Computed values

Within PET-OMAD-S (machine-learned potential), TaNbSe3 (P21/m) (+1.5% uniaxial strain along [010]) is found to have an energy relative to the unstrained cell of 1.237 meV/atom and a uniaxial stress, positive in tension of 1.393 GPa.

ordered Hf₀.₇₅Ti₀.₂₅O₂ (P2/m) (at p = 6 GPa) was studied in WC, where its computed band gap equals 2.43 eV.

Ga₂InSb₂As (P3m1) (at p = 6 GPa) was studied in r²SCAN+D3(BJ), where its computed band gap equals 0.68 eV.

Within WC, Au₂O₃I (R3̄m) (remark: doubtful) is found to have a density of states within about 0.4 eV of the Fermi level of 0.743 states/eV per atom.

Ni₃MgO₄ (R3̄m) (at p = 6 GPa) was studied in PW91, where its magnetic moment equals 0.00 μB/atom.

Within LDA, B₈NAs₄Sb₃ (P3m1) is found to have a density of states within about 0.4 eV of the Fermi level of 0.070 states/eV per atom.

Within PET-MAD-S 1.6 (machine-learned potential), Cu₅Mg₂ (I4/mmm) (+3% (001) biaxial strain, out-of-plane dimension fixed) is found to have an energy relative to the unstrained cell of 13.30 meV/atom and a mean in-plane stress, positive in tension of 4.911 GPa.

ordered Al₀.₅Ga₀.₅As (P4̄m2) (biaxial ε_∥ = -1.6%, (001) plane) was studied in PBEsol (remark: doubtful), where its mean electronic relative permittivity equals 11.52 and its long-wavelength refractive index (mean over directions) equals 3.394.

CdZn5S5Se (P3m1) was studied in PBE, where its elastic constant C13 equals 37.68 GPa, its elastic constant C33 equals 122.2 GPa, its elastic constant C44 equals 23.55 GPa, its Poisson's ratio (Hill average) equals 0.307, its longitudinal speed of sound in a polycrystal equals 4.819 km/s and its transverse speed of sound in a polycrystal equals 2.541 km/s.

trigonal tellurium (P3₁21) was studied in PBE, where its volume equals 35.0 Å³/atom. As measured, it has a volume of 34.00 Å³/atom (diffraction).

Within SevenNet-l3i5 (machine-learned potential), NiCoFe₂ (Fm3̄m) is found to have a formation energy of -0.07 eV/atom.

Bi₂LaCsO₇ (P4/mmm) (lattice parameters set to CsLaNb₂O₇ values) was studied in PBEsol (remark: doubtful), where its density of states within about 0.4 eV of the Fermi level equals 0.089 states/eV per atom.

SiSSe (P3m1) was studied in PBE+D3(BJ), where its bulk modulus equals 45 GPa.

LaAlH6 (R-3m) (-0.5% biaxial strain in the (0001) plane) was studied in HSE06, where its computed band gap equals 3.48 eV.

Within PBEsol, A15 Nb3Ga (Pm-3n) is found to have a density of states within about 0.2 eV of the Fermi level of 1.496 states/eV per atom.

Within PBE, Al5NP4 (R3m) is found to have a density of 2.423 g/cm³, a mean distance to the nearest neighbour of 2.235 Å, a lattice constant a of 3.749 Å, a lattice constant c of 46.09 Å and a mean distance from the Al site to its first shell of neighbours of 2.295 Å.

NbVO₄ (I4̄m2) was studied in PBE (remark: doubtful: it includes the strain energy of another functional's geometry), where its formation energy equals -2.47 eV/atom.

Within PBE, AlBP₂ (Pm) (uniaxial strain ∥ [001]: +1%, transverse dimensions constant) is found to have an electron effective mass of 0.37 m_e.

MnFeCo2 (Imm2) (+2.4% biaxial strain in the (001) plane, other dimensions held) was studied in PBEsol (remark: doubtful), where its energy relative to the unstrained cell equals 16.17 meV/atom.

HfSnS₂Se₂ (P3m1) was studied in HSE06@PBE, where its computed smallest direct gap equals 2.107 eV.

CuCo (P6₃/mmc) was studied in rSCAN (remark: doubtful: it includes the strain energy of another functional's geometry), where its formation energy equals 0.11 eV/atom.

Fe₄PrSb₁₂ (Im3̄) was studied in PBE, where its formation energy equals -0.20 eV/atom.

Within PBEsol, ordered W₀.₅Mo₀.₅N (Pmm2) (biaxial ε_∥ = -2%, (100) plane) is found to have a density of states within about 0.2 eV of the Fermi level of 0.493 states/eV per atom, an energy relative to the unstrained cell of 20.18 meV/atom and a mean in-plane stress, positive in tension of -16.67 GPa.

GaBP2 (P3m1) was studied in PBEsol, where its volume equals 15.6 Å³/atom.

Within MACE-MPA-0 (machine-learned potential), Hf4WC5 (R-3m) is found to have an elastic constant C44 of 224.0 GPa, a Poisson's ratio (Hill average) of 0.233, a longitudinal speed of sound in a polycrystal of 6.645 km/s, a transverse speed of sound in a polycrystal of 3.923 km/s and an elastic Debye temperature of 564.4 K.

Within Stillinger-Weber (force field), ordered Cd₀.₂₅Hg₀.₂₅Zn₀.₅S (P3m1) (P3m1-ordered, unlike-pair fraction 30%) is found to have an elastic constant C44 of 25.91 GPa, a highest zone-centre vibration of the computed cell of 450.8 cm⁻¹, an energy relative to the P3m1 order with 20% unlike pairs of 0.122 meV/atom, a Poisson's ratio (Hill average) of 0.326, a longitudinal speed of sound in a polycrystal of 4.847 km/s and a transverse speed of sound in a polycrystal of 2.462 km/s.

rock-salt niobium carbide was studied in PBEsol (remark: without LO-TO splitting), where its highest zone-center phonon equals 543 cm-1. Measurements on it find a zone-centre TO phonon of 17 THz, or 567 cm⁻¹ (zone-centre optical mode, TO and LO not distinguished).

δ-Ni₂Al₃ (uniaxial strain ∥ [0001]: +1.6%, transverse dimensions constant) was studied in PBE, where its mean distance to the nearest neighbour equals 2.462 Å, its shortest distance from Ni to its first shell of neighbours equals 2.446 Å and its longest distance from Ni to its first shell of neighbours equals 2.756 Å.

EuTe (Fm-3m) was studied in PET-OMat-S (machine-learned potential), where its bulk modulus equals 35 GPa. In experiments on it, the bulk modulus is 40 GPa (298 K).

Within PBEsol, SnTiSr₂O₆ (P4/mmm) is found to have a formation energy of -2.75 eV/atom.

LaCo2B2 (I4/mmm) (+1.6% biaxial strain in the (001) plane) was studied in PBEsol, where its volume equals 13.0 Å³/atom.

In₂Li₃ (R3̄m) was studied in PBE, where its computed band gap equals 0.00 eV.